compound & symmetry & system & theory & remark & result & measured \\
\hline
MgI2 & - & sheet & HSE06@PBE & - & VBM depth below vacuum 7.04 eV & - \\
Nb3V2CN4 & #71 & - & PET-OMAD-S (machine-learned potential) & - & incompressibility 287 GPa & - \\
Ti3IrSi4 & Pm & +1.6% biaxial strain in the (001) plane, other dimensions held & PET-OMat-S (machine-learned potential) & - & E_strained − E_unstrained 8.198 meV atom⁻¹; half-trace of the in-plane stress tensor (compression negative) 5.443 GPa & - \\
Mn3Fe3Sn2N2 & P-4m2 & - & TPSS & doubtful & electronic DOS in a window of about ±0.2 eV centered on the Fermi energy 0.757 states/eV per atom; spin polarization around the Fermi energy -30.43 %; highest spin magnetic moment among all atomic sites 2.539 μ_B & - \\
ordered VS1.75Se0.25 & #160 & - & GGA-PBEsol & doubtful: it includes the strain energy of another functional's geometry & ΔE_f -0.91 eV/atom & - \\
LiF & Fm-3m & +0.8% uniaxial strain along [001] & HSE06@PBE & - & theoretical direct gap E_g,dir 11.41 eV & unstrained LiF (Fm-3m): optical gap = 12.6 eV (lowest exciton) \\
Au3Ni5Pd2B2 & #216 & - & GGA-PBE & - & total magnetic moment per atom 0.21 μB/atom & - \\
NiCoHf2Si2 & #160 & +0.5% uniaxial strain along [0001] & PET-OMat-S (machine-learned potential) & - & average volume per atom 16.1 A^3/atom & - \\
wurtzite GaP & #186 & - & DFT-LDA & - & lowest optical-branch frequency at the BZ center (negative for an imaginary mode) 74.18 cm⁻¹ & - \\
ordered W0.5Mo0.5O3 & #99 & +0.8% uniaxial strain along [100] & HSEsol & doubtful: it includes the strain energy of another functional's geometry & E_strained − E_unstrained 2.728 meV atom⁻¹ & - \\
ZnPb2Se3 & #139 & - & SCAN & doubtful: so small a gap may close between the k-points & theoretical E_gap 0.09 eV & - \\
NbTiN2 & #123 & - & GGA-PBEsol & - & average volume per atom 10.0 A^3/atom & - \\
GaAl5P6 & #157 & +1.6% biaxial strain in the (0001) plane, other dimensions held & r2SCAN+D3(BJ)-ATM & without LO-TO splitting & highest phonon wavenumber at q = 0 (without LO–TO splitting) 426 cm⁻¹ & - \\
W2O3Se3 & #35 & at 1 GPa & PET-OMat-S+D3(BJ) (machine-learned potential) & doubtful: it relaxed to a cell whose proportions differ from the given one's by over 8% & average volume per atom 25.3 A^3/atom & - \\
SnTiS4 & #164 & +2.4% biaxial strain in the (0001) plane, other dimensions held & PET-MAD-S 1.6+D3(BJ) (machine-learned potential) & - & lowest optical-branch frequency at the BZ center (negative for an imaginary mode) 29.32 cm⁻¹ & - \\
ordered Rb0.5K0.5Br0.5I0.5 & #123 & +2.4% biaxial strain in the (001) plane & r²SCAN & - & electron effective mass m* 0.38 m_e & - \\